DFT results

Compound, Symmetry, System, Functional, Remark, Electron affinity χ [eV], expt.
WS2, "P63/mmc, #194", "2D form, 1L nanosheet", DFT-PBE, -, 3.60, "WS2 (R3m): electron affinity = 3.62 eV (film, 1 layer, inverse photoemission with UPS)"
Nowotny–Juza LiCdAs, -, "(110)-oriented surface, 11.2 Å thin film", PBEsol+D3(BJ), -, 3.93, -
SnSb2Te4, "R-3m, #166", "2D form, 1L nanosheet", rev-vdW-DF2, -, 4.45, -
ZrTe5, Cmcm, "sheet, 2 layers", DFT (LDA), "doubtful: the k-points may have missed a band edge, or a crossing of bands", 4.72, -